Calculated properties

1. Nb2O5 in Pbam, +0.5% uniaxial strain along [010]: revTPSS theoretical energy band gap 2.72 eV [expt.: unstrained Nb2O5 (amorphous): band gap 3.4 eV]
2. MgZn3O4 in Pm-3m: DFT-PBE theoretical energy band gap 0.99 eV [expt.: Mg0.25Zn0.75O (alloy, wurtzite, P63mc): band gap 3.8 eV (film, 300 K, optical absorption)]
3. Co2NiCu2 in Imm2, +1% biaxial strain in (010), no Poisson relaxation: EAM (force field) E_strain 2.338 meV atom⁻¹, mean in-plane stress σ_∥ (positive = tensile) 3.188 GPa
4. Ge9Si in I-4m2, biaxially strained by -1.2% in the (001) plane: DFT (r2SCAN) strain perpendicular to the (001) plane 0.807 %
5. Na2Be3S4 in P-6m2, +2.4% biaxial strain in (0001), no Poisson relaxation: DFT-PBEsol electron band mass 0.58 m₀
6. TaNbN2 in Pmm2, biaxially strained by +2% in the (001) plane: PET-OMat-S (machine-learned potential) average volume per atom 11.4 Å^3/atom
7. InGa5N6 in Cm, biaxially strained by +2% in the (001) plane: PET-OMat-S (machine-learned potential) E_strain 8.935 meV atom⁻¹, mean in-plane stress σ_∥ (positive = tensile) 5.658 GPa
8. HfTi2VO8 in P2: DFT-PBE net magnetization 0.08 μ_B/atom
9. HfNb4N5 in I4/mmm: MACE-MPA-0 (machine-learned potential) C44 60.46 GPa
10. RbKCu2O4 in Amm2, +1.6% biaxial strain in (001), no Poisson relaxation: MACE-MPA-0+D3(BJ) (machine-learned potential) (remark: doubtful: it relaxed to a cell whose proportions differ from the given one's by over 8%) E_strain 3.275 meV atom⁻¹, mean in-plane stress σ_∥ (positive = tensile) 1.754 GPa
11. PtIrNi2Si2 in P3m1: PET-OMat-S (machine-learned potential) C44 48.35 GPa, VRH Poisson's ratio 0.355, polycrystalline longitudinal sound velocity 4.534 km s⁻¹, transverse wave speed c_T in a polycrystalline solid 2.148 km s⁻¹, θ_D from the mean sound velocity 302.8 K
12. ZrTiO4 in Cmmm, under uniaxial strain of +2.25% in the [010] direction: DFT-PBEsol distance from titanium to the furthest atom in its first coordination sphere 2.002 Å, strain averaged over the two transverse directions -0.214 %
13. Tm2Fe12P7 in P-6: DFT-PBE (remark: 4f levels left out) theoretical band gap on the k-point mesh, which may exceed the true gap (0 if below 0.1 eV) 0.00 eV
14. CaLiNiP2 in I-4m2: BLYP average volume per atom 15.8 Å^3/atom
15. WCr3O8 in Cmmm, biaxially strained by -0.8% in the (001) plane: DFT-PBEsol average volume per atom 9.9 Å^3/atom
16. Sn2CSi5 in Cmm2: HSEsol theoretical energy band gap 0.00 eV
17. hcp Mg in P6_3/mmc: DFT-PBE average volume per atom 22.9 Å^3/atom [expt.: volume 23.79 Å³/atom (diffraction)]
18. NbHfSiGe in Pmmm, lattice fixed to that of NbTiSiGe: DFT-PBEsol near-Fermi-level density of states (DOS, window half-width ≈ 0.2 eV) 0.532 states/eV per atom, mean Fermi velocity ⟨v_F⟩ 5.437 10⁵ m/s
19. In5GaN6 in P3m1, under uniaxial strain of +1% in the [0001] direction: DFT-PBE a 3.515 Å, c 17.34 Å, density ρ 6.516 g/cc, average nearest-neighbour interatomic distance 2.129 Å, min. In–1NN distance 2.163 Å, distance from indium to the furthest atom in its first coordination sphere 2.215 Å
20. Cd2ZnCl6 in C2/m, biaxially strained by +1.6% in the (010) plane: PBE+D3(BJ) E_strain 1.304 meV atom⁻¹, mean in-plane stress σ_∥ (positive = tensile) 0.661 GPa
21. AgIn in C2/m: revPBE lowest zone-center optical phonon frequency (negative if imaginary) 57.71 cm^-1
22. KLiH2S2 in P-4m2: DFT (r2SCAN) (remark: doubtful) harmonic average of the effective mass of holes over crystal directions 1.242 m₀
23. Fe5CoB6 in Amm2, +1.2% biaxial strain in the (100) plane: DFT-PBE average volume per atom 8.1 Å^3/atom
24. HfZrGe2O8 in P-4m2: DFT-PBEsol C33 260.1 GPa, C44 42.19 GPa, VRH Poisson's ratio 0.358, polycrystalline longitudinal sound velocity 6.547 km s⁻¹, transverse wave speed c_T in a polycrystalline solid 3.078 km s⁻¹, θ_D from the mean sound velocity 446.3 K
25. Sr2Ca2As2O in Imm2, on the lattice of Sr2Ca2Sb2O: DFT (r2SCAN) theoretical energy band gap 1.62 eV
26. ReSTe in P6_3mc: DFT (r2SCAN) (remark: doubtful: it includes the strain energy of another functional's geometry) formation energy from the elements -0.02 eV per atom
27. KBS2 in R3m: DFT-PBE theoretical E_g^dir 0.372 eV
28. Zr2PtZn in P4mm: DFT (LDA) theoretical energy band gap 0.00 eV
29. Ba2TiPbO6 in Amm2, biaxially strained by +2.4% in the (100) plane: SevenNet-l3i5 (machine-learned potential) E_strain 6.763 meV atom⁻¹, mean in-plane stress σ_∥ (positive = tensile) 2.788 GPa
30. GaP, lattice fixed to that of GaAs: HSE06@PBE theoretical energy band gap 1.25 eV [expt.: unstrained GaP (sphalerite, F-43m): band gap 2.24 eV (298 K)]
31. Ti3NbO8 in P2/m, biaxially strained by +1.5% in the (100) plane: GFN1-xTB (tight binding) average volume per atom 9.6 Å^3/atom
32. CoPt2Si6 in P-3m1: RPBE (remark: doubtful: it includes the strain energy of another functional's geometry) formation energy from the elements -0.37 eV per atom